Task: estimate the r²SCAN result for Sr9Mn2Bi6O2 [P4mm].
Answer: net spin moment 0.00 μB/atom

Task: estimate the r2SCAN+rVV10 result for BeBrF [P-62m].
Answer: volumetric mass density 3.15 g/cm^3, energy above the convex hull of competing phases 29 meV/atom and cohesive energy per atom 4.39 eV/atom

Task: estimate the r2SCAN+rVV10 result for Al1 H6 Y1 [R-3m].
Answer: volumetric mass density 3.03 g/cm^3 and cohesive energy per atom 3.14 eV/atom

Q: What does r²SCAN give for KMn2PS [I4mm]?
A: The calculated electronic band gap is 0.81 eV.

Task: estimate the r²SCAN result for CoNiSn [P63/mmc].
Answer: volumetric mass density 9.52 g/cm^3, energy above the convex hull of competing phases 279 meV/atom, cohesive energy per atom 4.07 eV/atom and density of states at the Fermi level 0.63 per eV per atom

Task: estimate the HSE06 result for Be3 Co8 Ti5 [Pm-3m].
Answer: calculated electronic band gap 0.00 eV

Q: What does r2SCAN+U give for Mn4 O7 Y2 [C2/m]?
A: The volumetric mass density is 5.11 g/cm^3 and the energy above the convex hull of competing phases is 77 meV/atom.

Task: estimate the r²SCAN result for Li1 N2 U1 [P-3m1].
Answer: net spin moment 0.00 μB/atom

Task: estimate the r²SCAN result for Mg1 Ni1 Si2 [Cmcm].
Answer: net spin moment 0.00 μB/atom

Task: estimate the optB86b-vdW result for TlOCl [Pmmn].
Answer: energy of exfoliation 15.4 meV Å⁻² and electron affinity χ of an isolated single layer 6.61 eV

Task: estimate the r2SCAN+rVV10 result for I3 Nb1 Te1 [P2/c].
Answer: net spin moment 0.00 μB/atom

Task: estimate the PBE result for Ga1 Mg1 Ni2 [Fm-3m].
Answer: atomic volume 13.0 Å^3/atom

Task: estimate the r²SCAN result for Mn1 O6 Sr2 Ti1 [Fm-3m].
Answer: volumetric mass density 5.46 g/cm^3 and cohesive energy per atom 5.90 eV/atom

Task: estimate the the RPA on the volume (on PBEsol's orbitals) result for ZnBe2MoN4 [Pc].
Answer: V_RPA 9.89 Å^3/atom

Q: What does r²SCAN give for Ga4 Lu1 Zr5 [P4/m]?
A: The ΔEf is -0.60 eV/atom.

Task: estimate the r²SCAN result for Al2 Mg15 Sr2 [R-3m].
Answer: ΔEf -0.04 eV/atom

Task: estimate the r2SCAN+U+rVV10 result for Cl3 Cr1 Rb1 [P21/c].
Answer: volumetric mass density 3.16 g/cm^3 and energy above the convex hull of competing phases -10 meV/atom

Q: What does r2SCANh give for CdS2O7 [P21/c]?
A: The calculated minimum direct band gap is 5.97 eV, the volumetric mass density is 3.16 g/cm^3 and the energy above the convex hull of competing phases is 8 meV/atom.

Q: What does r²SCAN give for Al1 V3 Zr2 [P63/mmc]?
A: The atomic volume is 17.5 Å^3/atom.

Q: What does PBE give for sudburyite (palladium monoantimonide)?
A: The atomic volume is 21.1 Å^3/atom.
Experiment gives it a volume of 20.10 Å³/atom (diffraction).

Q: What does HSE06 give for Cu1 Na1 S2 [C2/m]?
A: The net spin moment is 0.00 μB/atom.

Task: estimate the r²SCAN result for Be1 Os2 [Pnma].
Answer: atomic volume 12.1 Å^3/atom

Task: estimate the r2SCAN+U result for schafarzikite-type NiSb2O4.
Answer: net spin moment 0.00 μB/atom

Task: estimate the r²SCAN result for La1 N1 Ta8 [I4mm].
Answer: bulk modulus 123 GPa

Q: What does r²SCAN give for Ge1 Ni3 [I4/mmm]?
A: The ΔEf is -0.20 eV/atom.
Measurements on Ge1 Ni3 (Pm-3m) find a formation enthalpy of -117 kJ/mol.

Q: What does HSE06 give for BPS4 (boron thiophosphate) [I-4]?
A: The calculated minimum direct band gap is 3.40 eV.
Experiment gives BPS4 (alloy, Ibam) a band gap of 3.3 eV (UV-vis-NIR spectroscopy).

Task: estimate the r²SCAN result for filled skutterudite CeFe4As12.
Answer: net spin moment 0.00 μB/atom

Q: What does HSEsol give for Br3 Cl9 Cs4 Sb2 [Amm2]?
A: The calculated minimum direct band gap is 0.68 eV and the volumetric mass density is 3.78 g/cm^3.

Task: estimate the r²SCAN result for Pb6 U1 Y1 [P4/mmm].
Answer: volumetric mass density 11.32 g/cm^3, energy above the convex hull of competing phases 7 meV/atom, cohesive energy per atom 3.56 eV/atom and density of states at the Fermi level 0.64 per eV per atom

Task: estimate the r²SCAN result for K2CaSnO4 [I-4].
Answer: atomic volume 19.0 Å^3/atom

Task: estimate the r2SCAN+rVV10 result for MnRh2S4 [Fd-3m].
Answer: atomic volume 17.7 Å^3/atom

Q: What does HSE06 give for Ni1 P2 Rb2 [I4/m]?
A: The calculated electronic band gap is 0.75 eV.